When NdNi3C in Pm-3m is calculated with SevenNet-l3i5 (machine-learned potential), the bulk modulus K is 135 GPa.
We ran DFT (LDA) on MnFe2Co in P-6m2 and found that its total magnetic moment per atom is 0.0 μB/atom.
When shandite Ni3Sn2S2 is calculated with DFT-PBEsol, the D(E) averaged from about 0.2 eV below to about 0.2 eV above EF is 0.504 states/eV per atom.
When Cd5PbS5Se in P3m1 (at 0.5 GPa) is calculated with r²SCAN+rVV10, the hole effective mass (harmonic mean over directions) is 0.444 m0.
We ran DFT-r2SCAN on Cs3YBr6 in Fm-3m and found that its electron effective mass is 0.41 m0.
We ran DFT-r2SCAN on InAlPAs in Pm (-1.5% uniaxial strain along [010]) and found that its distance from phosphorus to the furthest atom in its first coordination sphere is 2.574 Å and its average strain perpendicular to the loading direction is 0.385 %.
When InAlN2 in P3m1 is calculated with DFT-PBEsol, the theoretical density is 5.463 g cm⁻³, the nearest-neighbor distance averaged over all atoms is 1.972 Å, the lattice parameter a is 3.315 Å, the c-axis length is 10.85 Å and the average of the 4 shortest interatomic distances from the Al site is 1.960 Å.
We ran MACE-MPA-0 (machine-learned potential) on HfZrNO in R3m and found that its lowest ω_opt(Γ) (< 0 if imaginary) is 106.7 cm⁻¹.
We ran MACE-MPA-0 (machine-learned potential) on Li2NiZrO4 in C2/m (-2.4% uniaxial strain along [010]) and found that its V/N is 10 Å3/atom.
We ran DFT-r2SCAN on cubic calcium difluoride (+2% biaxial strain in the (001) plane) (remark: without LO-TO splitting) and found that its highest optical phonon frequency at Γ is 325 cm⁻¹. Measurements on unstrained CaF2 (fluorite, Fm-3m) find a highest zone-centre phonon of 323 cm⁻¹ (single crystal, 300 K, Raman spectroscopy).
When InGa3As2Sb2 in Amm2 is calculated with PET-OMat-S (machine-learned potential), the lowest ω_opt(Γ) (< 0 if imaginary) is 34.40 cm⁻¹.
When disodium peroxide in P63/mmc is calculated with PBEsol+D3(BJ) (remark: doubtful: it includes the strain energy of another functional's geometry), the energy relative to the P-62m phase is 707.8 meV atom⁻¹.
When BaSrZr2O6 in Pmm2 is calculated with HSE03, the calculated direct band gap is 4.819 eV.
We ran DFT-PBEsol on a sheet of CoMoS2Se2 (-3% uniaxial strain in its plane, at right angles to a shortest lattice vector) and found that its total magnetic moment per atom is 0.2 μB/atom.
When a sheet of MoS2 is calculated with PBE0@PBE, the E_vac − E_VBM is 6.5 eV.
We ran DFT (LDA) on Al2O3 in R-3 (+2% uniaxial strain along [0001]) and found that its electron effective mass is 0.39 m0.
When ZnCd3O4 in Pm-3m is calculated with DFT-PBE, the formation energy is -1.0 eV atom⁻¹.
When Au2CuSn3 in Cmc21 (+1% biaxial strain in the (001) plane) is calculated with DFT-PBE (remark: doubtful), the strain energy per atom is 1.728 meV atom⁻¹.
When Hf4CN2 in I4/mmm (on the lattice of Nb4CN2) is calculated with DFT-r2SCAN, the nearest-neighbor distance averaged over all atoms is 2.156 Å and the average distance from the Hf site to its first coordination shell is 2.194 Å.
When TiAl5 in P-3m1 is calculated with EAM (force field), the Hill shear modulus is 22.46 GPa, the E_VRH is 61.34 GPa, the single-crystal elastic constant C11 is 118.7 GPa, the single-crystal elastic constant C12 is 65.68 GPa, the single-crystal elastic constant C13 is 47.13 GPa and the single-crystal elastic constant C33 is 128.0 GPa.
We ran DFT-PBEsol on InFeNP in Pmm2 (-3% biaxial strain in the (001) plane) and found that its V/N is 15 Å3/atom.
We ran rev-vdW-DF2 on PbZnTe2 in P3m1 and found that its theoretical density is 6.840 g cm⁻³, its nearest-neighbor distance averaged over all atoms is 2.822 Å, its lattice parameter a is 4.310 Å, its c-axis length is 15.93 Å and its average distance from the Te site to its first coordination shell is 2.922 Å.
We ran DFT-r2SCAN on CaZn2N2 in P-3m1 (on the lattice of SrZn2N2) and found that its electron effective mass is 0.11 m0.
When HgCd5Se5Te in Cm is calculated with PET-MAD-S 1.6 (machine-learned potential), the V/N is 30 Å3/atom.
When 2H-WTe2 in P63/mmc is calculated with HSE06@PBE, the calculated direct band gap is 1.441 eV.
When Sc2In3AlN6 in Cm is calculated with PET-OMat-S (machine-learned potential), the formation energy is -0.6 eV atom⁻¹.
When W2MoSe9 in Cmmm is calculated with DFT (LDA), the D(E) averaged from about 0.4 eV below to about 0.4 eV above EF is 0.809 states/eV per atom.
When Sc3Al2InN6 in P1 (P1 order) is calculated with PBE0, the calculated bandgap is 3.3 eV.
When tantalum monophosphide in P-6m2 (on the lattice of MoP) is calculated with DFT-PBEsol, the lowest ω_opt(Γ) (< 0 if imaginary) is 420.3 cm⁻¹.
When InBNSb in R3m (on the lattice of InBNAs) is calculated with DFT-PBEsol, the nearest-neighbor distance averaged over all atoms is 1.824 Å and the average of the 3 shortest interatomic distances from the Sb site is 2.184 Å.
We ran PET-OMat-S (machine-learned potential) on HfV in P-6m2 (at 10 GPa) and found that its V/N is 17 Å3/atom.
We ran GFN1-xTB (tight binding) on 4H-carborundum in P63mc (-1.6% biaxial strain in the (0001) plane) and found that its V/N is 11 Å3/atom. In experiments on unstrained SiC (R3m), the volume is 10.35 Å³/atom (diffraction).